DFT results

With hybrid DFT (HSE06), we obtain for orthorhombic ZrSnO4 in No. 65 a lowest zone-centre optic mode frequency (negative when imaginary) of 133.8 cm⁻¹.
As measured, unstrained CdP2 (P43212) has a band gap of 2.02 eV (single crystal, 293 K). Calculations on orthorhombic CdP2 in No. 33 ((001) plane strained biaxially by +2.4%, remaining dimensions unchanged) with TASK yield a computed minimum vertical band gap of 2.411 eV.
With WC, we obtain for rhombohedral ordered Cd0.5Zn0.5Se0.75Te0.25 in No. 160 a computed minimum vertical band gap of 0.297 eV.
Calculations on monoclinic AgInTe2O8 in No. 12 ((001) in-plane biaxial strain of +1.5%) with r2SCAN+SOC yield an E_strain of 1.538 meV per atom and an average in-plane stress (σxx + σyy)/2 (tensile > 0) of 1.033 GPa.
Calculations on rhombohedral Cu3SeS in No. 146 with AM05 (remark: doubtful: it includes the strain energy of another functional's geometry) yield a mixing energy relative to Cu3S2 and Cu3Se2 in the R32 structure of 4.276 meV per atom.
With DFT (r2SCAN), we obtain for NbTa in Cmmm (on the lattice of NbMo) a density of states N(E) averaged over approximately EF ± 0.2 eV of 1.252 states/eV per atom, an avg. Fermi velocity vF of 5.890 10⁵ m/s, an unscreened plasma energy averaged over polarisation directions of 9.390 eV and a (ρλ)_avg over directions of 4.015 10⁻¹⁶ Ω m².
Calculations on monoclinic Mg2SiTeSe3 in No. 8 with DFT (PBEsol) yield a ΔEf of -0.75 eV/atom.
With DFT (LDA), we obtain for rhombohedral ordered Ba3Mg0.5Zn0.5O4 in No. 155 a mean atomic volume of 17.8 A^3/atom.